Simulation summary

## chalcopyrite magnesium silicon arsenide, biaxial ε_∥ = -4.5%, (100) plane
r²SCAN0 results
calculated smallest valence-to-conduction band gap at the same k-point: 2.324 eV
median photon energy of the optical transitions: 5.847 eV
lab value: unstrained MgSiAs2 (I-42d): optical gap 1.83 eV (at an unstated temperature)

## Hg2PbS6Zn3 (P1, #1)
MACE-MPA-0 (machine-learned potential) results
remark: without LO-TO splitting
highest Γ-point phonon frequency: 290 cm-1